Calculated properties

[PBEsol] In3Ga2As5 in R3m (remark: without LO-TO splitting): ω_max(Γ) = 254 cm^-1; vs experiment: In0.6Ga0.4As (alloy, F-43m): highest zone-centre phonon = 255 cm⁻¹ (far-infrared reflectivity)